When Ga substituting for Ca in Al₂CaO₄ in P2₁/m, No. 11 (1 in 4) is calculated with PBEsol, the lattice parameter a is 5.587 Å, the length of lattice vector b is 3.753 Å, the lattice parameter c is 7.044 Å, the mean distance between the dopant and its 7 nearest neighbours is 2.477 Å and the volume change per atom is 0.310 %.
We ran r2SCAN on Sn₂CuCo in P6̄m2, No. 187 and found that its bulk modulus K is 112 GPa.
When a neutral Pb vacancy (site 1 of 2) in LiAlPb2O6 in R3 (40-atom cell, from the pure elements) is calculated with SevenNet-l3i5+D3(BJ) (machine-learned potential), the E_f is 8.06 eV.
When rocksalt GaN is calculated with PET-OMAD-S (machine-learned potential), the cell volume per atom is 9.4 Å³/atom. In experiments on GaN (P63mc), the volume is 11.52 Å³/atom (diffraction).
When CuBi₃GeSe₇ in P6₃, No. 173 is calculated with HSE06, the theoretical band-gap energy is 1.86 eV.
We ran r²SCAN+D3(BJ)-ATM on a sheet of Nb₂Te in P4/nmm, No. 129 (1 layer) and found that its E_f is -0.29 eV per atom.
When Ir₂CoFe₁₃ in P4/mmm, No. 123 is calculated with r²SCAN+rVV10, the density of states within about 0.4 eV of the Fermi energy is 0.551 states/eV per atom, the near-EF spin polarization is -29.33 %, the maximum site-projected spin moment is 2.938 μ_B and the alloy formation enthalpy from the P4/mmm parent compounds Fe₁₃Ir₃ and Fe₁₃Co₃ is 0.740 meV per atom.
When scheelite-type BiLiF₄ is calculated with r²SCAN+D4, the theoretical largest Eg near the Fermi energy is 5.415 eV and the theoretical electronic gap between occupied and empty levels is 5.415 eV.